First-principles data

BaSnWO6 [P312] by PBEsol → theoretical minimum vertical band gap 2.475 eV
SbScSe2Te [Cm, no. 8] by rev-vdW-DF2 (remark: doubtful: it includes the strain energy of another functional's geometry) → ΔEf -0.89 eV per atom
FrRbK2OI2 [I4mm] by N12 → min. optical phonon freq. at Γ (imag. as negative) 28.60 cm^-1, average high-frequency dielectric constant 2.955, directionally averaged long-wavelength refractive index 1.719
SiN2 [Pa-3, no. 205] by r2SCAN+D3(BJ) → static relative permittivity 10.5
α-Ti, uniaxial strain ∥ [1-100]: -2.4% by r²SCAN → average volume per atom 17.1 Å³ per atom [lab value: unstrained Ti (P63/mmc): volume = 17.66 Å³/atom (diffraction)]
ordered KLi2P0.5Sb0.5 [Pmm2, no. 25] by PBEsol → hole effective mass mh* harmonically averaged over directions 0.375 m_e, shear modulus (VRH average) 12.54 GPa, Hill Young's modulus EH 31.19 GPa, Poisson's ratio from the Hill-averaged bulk and shear moduli 0.244, isotropic aggregate VP 4.070 km/s
ScGeTe [P4/nmm, no. 129] by LDA → density of states within about 0.2 eV of the Fermi energy 0.475 states/eV per atom
ScGe2NbO8 [I-4, no. 82] by PBEsol → elastic stiffness constant C33 296.2 GPa, elastic stiffness constant C44 56.44 GPa, Poisson's ratio from the Hill-averaged bulk and shear moduli 0.341, isotropic aggregate VP 7.456 km/s, S-wave velocity of the polycrystalline material 3.660 km/s, Debye temperature derived from elastic moduli 568.8 K
VWCN [Amm2] by HSE06 → ΔEf -0.64 eV per atom
Na2HgSiS3Te [Cm, no. 8] by PBEsol (remark: without LO-TO splitting) → highest-frequency Γ mode without LO–TO splitting 533 cm^-1
ordered YTe0.5S0.5 [P63/mmc, no. 194] by PET-MAD-S 1.6 (machine-learned potential) → average volume per atom 25.0 Å³ per atom
NaICl6 [R-3, no. 148] by HSE06 → bulk modulus B0 8 GPa
NiPt5Cu4Ga2 [C2/m, no. 12] by optB86b-vdW → theoretical band gap Eg 0.00 eV
VGaF6 [R-3, no. 148], +2.25% (0001) biaxial strain by HSE12s → net magnetization 0.25 μ_B/atom
ZrRh2Zn [Fm-3m, no. 225] by r2SCAN+D3(BJ)-ATM → average volume per atom 15.2 Å³ per atom
YHfAs [P4/nmm, no. 129] by PBEsol → density of states within about 0.2 eV of the Fermi energy 0.786 states/eV per atom, shear modulus (VRH average) 56.62 GPa, Hill Young's modulus EH 143.8 GPa, elastic stiffness constant C11 152.7 GPa, elastic stiffness constant C12 97.72 GPa, elastic stiffness constant C13 59.82 GPa
orthorhombic RuB2 by HSE06 → average volume per atom 8.8 Å³ per atom [lab value: volume = 8.97 Å³/atom (diffraction)]
ordered Si0.5Ge0.5 [Fmmm, no. 69] by BEEF-vdW → min. optical phonon freq. at Γ (imag. as negative) 114.2 cm^-1
SrMgC2O6 [R-3, no. 148], +1% (0001) biaxial strain by PBEsol → min. optical phonon freq. at Γ (imag. as negative) 89.23 cm^-1, average high-frequency dielectric constant 2.771, directionally averaged long-wavelength refractive index 1.665, birefringence Δn (ne − no) -0.188
Ti3Co4Zn [R-3m, no. 166] by r2SCAN+rVV10 → net magnetization 0.25 μ_B/atom
CaAl2C2 [P-3m1, no. 164], -3.6% (0001) biaxial strain by MACE-MPA-0 (machine-learned potential) → average volume per atom 12.4 Å³ per atom
HfNbSi2As2 [P4mm, no. 99] by HSE06 → average volume per atom 16.7 Å³ per atom
Cs2AgBiBr6 [Fm-3m], +0.5% biaxial strain in the (001) plane by PET-OMat-S (machine-learned potential) → E_strain 0.124 meV/atom, mean in-plane stress σ∥ (positive = tensile) 0.119 GPa
Nb4WMo [P-3m1] by HSE06 → average volume per atom 16.9 Å³ per atom
ordered Ge0.125Si0.875 [R3, no. 146], at the lattice parameters of SnSi7 by HSE06 (remark: doubtful) → theoretical minimum vertical band gap 0.323 eV
Cd2PbS3 [P63mc] by LDA (remark: doubtful: it includes the strain energy of another functional's geometry) → ΔEf -0.53 eV per atom
CdSe [P42/mnm] by GAM → ω_max(Γ) of the simulation cell 170.8 cm^-1
CrAu3 [Pm-3m, no. 221] by r²SCAN (remark: not the ground state) → average volume per atom 17.2 Å³ per atom
Fr2KTl3Cl6 [Amm2] by PET-MAD-S 1.6 (machine-learned potential) → average volume per atom 37.5 Å³ per atom
W2Pt [I4/mcm, no. 140] by EAM (force field) → bulk modulus B0 336 GPa
Mg2Cd3ZnTe6 [P-4m2, no. 115] by HSE06 → theoretical minimum vertical band gap 2.107 eV
ordered Al0.75Ga0.25P0.5As0.25Sb0.25 [Pmm2, no. 25] by PBEsol → conduction-band effective mass 0.27 m_e